DFT results

compound  space group  system  theory  result  measured
tetragonal As4 Pb1 Si1 Zn2  #82  -  r²SCAN  lattice thermal conductivity along the a axis at 300 K from the Boltzmann transport equation with r2SCAN 9.27 W/mK; BTE-calculated b-direction phonon thermal conductivity κ_ph at 300 K in r2SCAN 9.27 W/mK; c-axis lattice thermal conductivity at 300 K from the Boltzmann transport equation with r2SCAN 8.03 W/mK; phonon MFP at 50% of cumulative κ_L at 300 K from the Boltzmann transport equation with r2SCAN 185.5 nm; isotropic average of the lattice thermal conductivity tensor at 300 K without isotopic disorder (phonon Boltzmann equation, r2SCAN meta-GGA) 8.98 W/mK; four-phonon (4ph) share of scattering among the phonons responsible for heat transport at 300 K from the Peierls–Boltzmann equation in r2SCAN 8.1 %  -
tetragonal ordered MgTe0.75Se0.25(113) surface  #115  -  r²SCAN  surface energy per unit area 0.48 J/m2  -
tetragonal Pd4 Si2 Sr1(100) surface  #136  -  r²SCAN  E_vac − E_F 2.60 eV  -
NaCl-type SnAs  -  -  isotropic Eliashberg theory in r²SCAN  isotropic Eliashberg T_c (r2SCAN) 1.6 K  superconducting temperature 3.6 K (roughly, from the resistivity, on a crystal)
trigonal Al3 Cu6 Zn1  #156  -  r²SCAN  formation energy per atom 0.01 eV/atom  -
trigonal Al1 I1 O6 Pb1  #149  -  r²SCAN+rVV10  formation energy per atom -1.48 eV/atom  -
tetragonal Te4 Ti5(310) surface  #87  -  GGA-PBEsol  E_vac − E_F 3.72 eV  -
Mg6Au  Cmcm  (111) surface  r²SCAN  surface energy per unit area 0.83 J/m2  -